Calculated properties

PBEsol run on zinc-blende GaP (F-43m), (110) face, film thickness 5.8 Å finished: electron affinity (EA) = 5.09 eV; vs observed: electron affinity = 3.74 eV ((110) face, photoemission ionisation energy less the band gap)